With PBE, we obtain for ordered Ge₀.₃₇₅Si₀.₆₂₅ in Cm a calculated band-gap energy of 0.4 eV.
Calculations on the tin lead silicide Sn₂PbSi in P3m1 with LDA yield a density of states within about 0.2 eV of the Fermi energy of 0.181 states/eV per atom.
With PBE, we obtain for CrPtS4 in P2/m (-1.5% uniaxial strain along [001]) a density of states within about 0.2 eV of the Fermi energy of 0.438 states/eV per atom, a spin polarisation near the Fermi level of 31.32 % and a highest spin moment of any atom of 2.925 μB.
Calculations on TiMoRu2 in P4/mmm with PET-OMAD-S (machine-learned potential) yield a formation energy from the elements of -0.3 eV atom⁻¹.
Calculations on a two-dimensional (2D) nanosheet of InSbSeTe₂ with PBE yield an average in-plane Young's modulus Y2D of 39.15 N/m.
With r2SCAN, we obtain for the Al-Ni compound AlNi in P4/mmm (in the unit cell of AlCu) a B0 of 110 GPa. When unstrained AlNi (Pm-3m) is measured, the bulk modulus is 158 GPa.
With PBE, we obtain for the lanthanum lutetium aluminum oxide LaLuAl₂O₆ in P4/mmm a conduction-band effective mass of 0.53 m0.
With LDA, we obtain for a two-dimensional (2D) nanosheet of GeSb₂Te₄ an EA of 4.4 eV.
With HSE06@PBE, we obtain for Sr2H3I in P-3m1 (+2% uniaxial strain along [1-100], other dimensions held) a calculated band-gap energy of 3.0 eV.
With PBEsol+D3(BJ), we obtain for β-Br₄Si (at a pressure of 0.5 GPa) a calculated band-gap energy of 4.1 eV.
With LDA, we obtain for C54 Si₂Ti in Fddd (uniaxial ε_[100] = +2.4%, ε⊥ = 0) a density of states within about 0.2 eV of the Fermi energy of 0.357 states/eV per atom, a strain energy per atom of 7.372 meV/atom and a stress along the uniaxial loading direction (positive for tension) of 7.640 GPa.
With PBEsol, we obtain for the strontium bismuth tantalum oxide Sr₂BiTaO₆ in Pmm2 a formation energy from the elements of -2.5 eV atom⁻¹.
With LDA, we obtain for the barium aluminum titanium oxide BaAl₂TiO₆ in P4/mmm a conduction-band effective mass of 0.90 m0.
Calculations on Mo3RuPt2Si3 in P3m1 with PBE yield a formation energy from the elements of -0.1 eV atom⁻¹.
With EAM (force field), we obtain for Co5Pt3Ni2 in P4/mmm a volume of 12 Å³/atom.
With PBE, we obtain for Sc2ZrN2S2 in P-6m2 (on the lattice of Lu2ZrN2S2) a calculated band-gap energy of 0.6 eV.
Calculations on ordered In₀.₅Ga₀.₅N in P4/mmm with PW91 (remark: doubtful) yield a density of states within about 0.2 eV of the Fermi energy of 0.122 states/eV per atom.
Calculations on Na2Li2SSe in R3m with LDA (remark: doubtful) yield a hole eff. mass (directional harmonic avg.) of 0.760 m0.
With LDA, we obtain for the zirconium titanium nickel silicide ZrTiNi₂Si₄ in Pm a formation energy from the elements of -0.7 eV atom⁻¹.
With GW (G0W0@PBE), we obtain for Mg2SSe in P3m1 a calculated band-gap energy of 4.5 eV.
Calculations on ordered GeSe₀.₂₅Te₀.₇₅ in P4/mmm with LDA (remark: doubtful: the gap is so narrow that the bands may be crossed or inverted) yield a calculated band-gap energy of 0.0 eV.
With LDA, we obtain for the calcium vanadium arsenide CaV₂As₂ in P-3m1 (+0.75% (0001) biaxial strain) a volume of 19 Å³/atom.
Calculations on ordered Sc₀.₈Ga₀.₂N in C2/m with PBE (remark: without LO-TO splitting) yield a top zone-centre optical mode of 604 cm-1.
With AM05, we obtain for ordered Si₀.₁₂₅Ge₀.₈₇₅ in P-43m (+2% (110) biaxial strain) a frequency of the lowest Γ-point optical mode (negative values denote imaginary frequencies) of 79.32 cm-1.